Compound  Space group  System  Theory  Calculated band gap [eV]  observed
WO2  P42/mnm  in the RuO2 lattice  HSE06  0.00  -
MnCr2O4  I41md  (100) biaxial strain, ε = +3%  HSEsol  3.74  unstrained MnCr2O4 (Fd-3m): band gap = 2.5 eV (single crystal, 10 K, optical conductivity onset from reflectivity)